## zirconium tantalum silicide (ZrTaSi2) [#123]
r2SCAN results
electronic density of states near the Fermi level (within about 0.2 eV): 0.485 states/eV per atom
⟨v_F⟩: 5.027 10⁵ m/s
Hill shear modulus: 63.95 GPa
Hill-averaged Young's modulus: 166.4 GPa
elastic constant C11: 218.9 GPa
elastic constant C12: 150.9 GPa

## rubidium lanthanum tin oxide (RbLaSn2O6) [#123]
MACE-MPA-0 (machine-learned potential) results
heat of formation: -2.2 eV per atom

## MoReS4 [P-6m2]
MACE-MPA-0 (machine-learned potential) results
remark: doubtful: it includes the strain energy of another functional's geometry
heat of formation: -0.6 eV per atom

## titanium iridium silicide (Ti3IrSi4) [#6], -1.5% uniaxial strain along [100]
PBE results
electronic density of states near the Fermi level (within about 0.2 eV): 0.588 states/eV per atom

## Dy-Au-Sn compound DyAuSn [#186]
MACE-MPA-0 (machine-learned potential) results
heat of formation: -0.8 eV per atom

## ordered Mg0.75Zn0.25O [#65]
PBE results
a: 6.036 Å
cell length b: 8.542 Å
c lattice constant: 3.023 Å
ρ_calc: 4.310 g/cm³
average nearest-neighbor distance ⟨d_NN⟩: 2.123 Å
d_min(Zn–any atom): 2.159 Å

## zirconium zinc phosphide (ZrZnP) [#189], +2.4% uniaxial strain along [0001]
PBE results
electronic density of states near the Fermi level (within about 0.2 eV): 0.555 states/eV per atom
ΔE vs. the undeformed cell: 3.048 meV/atom
uniaxial stress (tension positive): 2.551 GPa

## magnesium selenide (MgSe) [#160]
PBE results
ρ_calc: 3.188 g/cm³
average nearest-neighbor distance ⟨d_NN⟩: 2.594 Å
a: 4.244 Å
c lattice constant: 51.73 Å
d_min(Mg–any atom): 2.591 Å
expt.: MgSe (cubic): density = 4.2 g/cm³

## ordered Si0.375Ge0.625 [#156]
PBE results
cell volume per atom: 22 Å^3/atom

## VCoSi [Pnma]
RPBE results
electronic density of states near the Fermi level (within about 0.4 eV): 0.798 states/eV per atom

## scandium tantalum oxide (ScTaO4) [#4], +4.5% biaxial strain in the (100) plane, other dimensions held
HSE06 results
calculated VBM–CBM gap: 4.7 eV

## rhenium bismuth oxide (ReBiO4) [#63], -3% uniaxial strain along [001]
LDA results
cell volume per atom: 13 Å^3/atom
expt.: unstrained ReBiO4 (Cmcm): volume = 13.20 Å³/atom (diffraction)